compound, space group, case, functional, volume [Å³/atom], measured
Ca2SbVO6, I4/m, -, GGA-PBE, 12.1, -
ZrFeGe2, Immm, -, GGA-PBE, 15.7, -
ordered Mg0.25Cd0.75S0.5Se0.5, P3m1, -, GGA-PBEsol, 25.8, -
antimony, Fm-3m, -, DFT-LDA, 26.4, volume 24.49 Å³/atom (diffraction)
Fe4P, Pm-3m, -, DFT-LDA, 12.8, -
CsGaOSe, Pmm2, at 1.5 GPa, GGA-PBEsol, 24.1, -
fluorite-type cobalt disilicide, Fm-3m, +1.6% biaxial strain in the (110) plane, GGA-PBEsol, 12.8, unstrained CoSi2 (Fm-3m): volume 12.87 Å³/atom (diffraction)
indium monotelluride, C2/m, -, PBE+D3(BJ), 30.5, InTe (Fm-3m): volume 29.22 Å³/atom (diffraction)
GaAlS3, Cm, -, GGA-PBEsol, 18.8, -
Pd2Se3S, P21, -1.5% biaxial strain in the (001) plane, rev-vdW-DF2, 20.8, -
SnSi7, R3m, +1% biaxial strain in the (0001) plane, GGA-PBE, 22.5, -
YLuSi2O7, C2, -, GGA-PBEsol, 12.8, -
3C-aluminum nitride, -, -, PBE+D3(BJ)+SOC, 10.5, AlN (P63mc): volume 10.43 Å³/atom (diffraction)
Pb2ZrSnO6, P4/mmm, -, MACE-MPA-0 (machine-learned potential), 14.4, -
rocksalt silver(I) chloride, Fm-3m, at 4 GPa, GFN1-xTB (tight binding), 20.6, AgCl (Fm-3m) at ambient pressure: volume 21.33 Å³/atom (diffraction)
Ti2MoPtSi4, Pm, +1% biaxial strain in the (001) plane, r²SCAN, 14.7, -
L10 NiFe, P4/mmm, at 6 GPa, GGA-PBE, 11.0, NiFe (P4/mmm) at ambient pressure: volume 11.49 Å³/atom (diffraction)
β-GaAlO3, C2/m, +3% uniaxial strain along [010], GGA-PBE, 10.6, -
GaAl2B2N5, R3m, -2.4% uniaxial strain along [0001], SevenNet-l3i5 (machine-learned potential), 8.8, -
ordered IrNi3Ge0.5Si3.5, Pm, +1% biaxial strain in the (001) plane, r²SCAN, 12.9, -
WSiO4, F-43m, -, DFT-LDA, 21.6, -
TiTaAl6, C2/m, -, optB88-vdW, 16.0, -
PtSSe, P6_3mc, -, optB88-vdW, 20.3, -
ordered GaTe0.5Se0.25S0.25, Pm, -, MACE-MPA-0+D3(BJ) (machine-learned potential), 26.1, -